Calculated properties

With r²SCAN+rVV10, we obtain for Zr3N3IF3 (space group P-1) a net magnetization of 0.00 μ_B/atom.

Calculations on RbNa₃Pd₂C₄ (space group P2₁/m) with r²SCAN+rVV10 yield an average volume per atom of 19.5 Å3/atom.

With r²SCAN, we obtain for CaIr₄Ga₄ (space group P4/mmm) a mass per unit volume of 12.27 g/cc, a decomposition energy ΔEd (compound minus competing phases) of -29 meV/atom, an E_coh of 5.25 eV/atom and a DOS at EF of 0.27 per eV per atom.

With r²SCAN, we obtain for CaFe2SnO6 (space group C2/c) a net magnetization of 0.00 μ_B/atom.

With r²SCAN+rVV10, we obtain for rocksalt CsF (space group Fm-3m) an average volume per atom of 26.4 Å3/atom. When it is measured, the volume is 27.11 Å³/atom (diffraction).

With r²SCAN+U, we obtain for KNa₂Ni₃O₆ (space group Cm) a calculated bandgap energy of 0.74 eV.

With HSE, we obtain for Rb2HfI6 (space group P-3m1) a calculated bandgap energy of 2.94 eV.

With r²SCAN, we obtain for CmTaO₄ (space group C2/c) a mass per unit volume of 10.39 g/cc, a decomposition energy ΔEd (compound minus competing phases) of -54 meV/atom and an E_coh of 7.27 eV/atom.

With r²SCAN, we obtain for KAgF₄ (space group I4/mcm) a mass per unit volume of 3.75 g/cc, a decomposition energy ΔEd (compound minus competing phases) of -82 meV/atom and an E_coh of 3.13 eV/atom. As measured, it has a density of 3.81 g/cm³ (KBrF4 type, powder, X-ray density).

Calculations on DyPtSn (space group P-62m) with r²SCAN yield a mass per unit volume of 12.27 g/cc and a DOS at EF of 0.286 per eV per atom.

Calculations on RbLi₂YF₆ (space group P4/mmm) with r²SCAN yield an E_f of -3.55 eV/atom.

With r²SCAN, we obtain for RbFeF₄ (space group P4/mbm) an average volume per atom of 15.4 Å3/atom. Experiment gives RbFeF4 (Pbcm) a volume of 15.30 Å³/atom (diffraction).